Calculated properties

PBEsol gives trigonal ZrSnS2Se2 in P3m1 (+2% [1-100] uniaxial strain) a calculated Eg^dir of 1.034 eV.
PBE0 predicts that hexagonal BN (at 1.5 gigapascals) has a calculated Eg^dir of 5.399 eV. When BN (hexagonal (h-BN), P63/mmc) is measured, the smallest direct gap is 6.4 eV (film, 300 K, photocurrent spectroscopy).
revPBE predicts that alpha-berlinite (AlPO4) ([0001], [11-20] shear strain component = +6.75%) has a calculated Eg^dir of 5.757 eV.
r2SCAN+rVV10 gives Mg2SeS in P4/mmm a calculated Eg^dir of 2.901 eV.
HSE06 predicts that tetragonal barium titanium lead oxide Ba2TiPbO6 in P4/mmm has a calculated Eg^dir of 2.380 eV.
r2SCANh gives orthorhombic ordered PbTi0.5Hf0.5O3 in Amm2 a calculated Eg^dir of 3.377 eV.
HSE06 gives a two-dimensional crystal of InScSTe2 (biaxially strained in plane by -1%) a calculated Eg^dir of 1.767 eV.
PBEsol gives monoclinic Sn3CO8 in C2 a calculated Eg^dir of 1.782 eV.
PBE predicts that rhombohedral lithium cobalt tantalum oxide Li2Co3TaO8 in R-3m has a calculated Eg^dir of 0.861 eV.
HSE06 gives trigonal ordered Zn0.5Cd0.5Se in P3m1 a calculated Eg^dir of 1.647 eV. Measurements on Zn0.5Cd0.5Se (alloy, F-43m) find a band gap of 2.1 eV (experimental value quoted from Adachi's 2009 compilation).
PBE predicts that CuInC2O6 in R-3 has a calculated Eg^dir of 0.241 eV.
PBE predicts that trigonal Zn3SSeTe in P3m1 has a calculated Eg^dir of 0.345 eV.
HSE06@PBE gives Bi2TeSe in P3m1 (remark: doubtful: the step to a band edge, which was taken from another method's bands, may not hold here) a calculated Eg^dir of 0.438 eV.
r²SCAN predicts that NaKHgTe2 in P-4m2 (on the lattice of NaAgHgTe2) has a calculated Eg^dir of 0.835 eV.
GW (G0W0 from PBE) gives trigonal gallium aluminum arsenide Ga2AlAs3 in P3m1 a calculated Eg^dir of 1.191 eV.
PBEsol gives a sheet of HfZrN2Br2 (+3% uniaxial strain in its plane, at right angles to a shortest lattice vector) a calculated Eg^dir of 2.087 eV.
HSE06@PBE predicts that monoclinic CO2 in C2 (-1.5% isotropic strain within the (001) plane) has a calculated Eg^dir of 10.24 eV.
GW (G0W0 from PBE) predicts that tetragonal barium hafnium oxide Ba2HfO4 in I4/mmm has a calculated Eg^dir of 4.877 eV.
r2SCAN+rVV10 gives trigonal Ge2Y2Te5 in P-3m1 (-1.5% isotropic strain within the (0001) plane) a calculated Eg^dir of 1.063 eV.
HSE06 predicts that orthorhombic tin oxide SnO in Cmce has a calculated Eg^dir of 2.413 eV. In experiments on SnO (P4/nmm), the smallest direct gap is 2.27 eV.
PBE gives monoclinic ordered PbSn2S0.5Se2.5 in Cm (remark: doubtful: the gap is so narrow that the bands may be crossed or inverted) a calculated Eg^dir of 0.120 eV.
PBEsol0 predicts that Cs2YAsSe in P-6m2 has a calculated Eg^dir of 0.891 eV.
optB88-vdW gives monoclinic ordered In0.625Al0.25Ga0.125Se in C2 (using the In5Al2GaTe8 cell parameters) a calculated Eg^dir of 0.741 eV.
revTPSS predicts that orthorhombic CsBaClI2 in Pmmm has a calculated Eg^dir of 3.756 eV.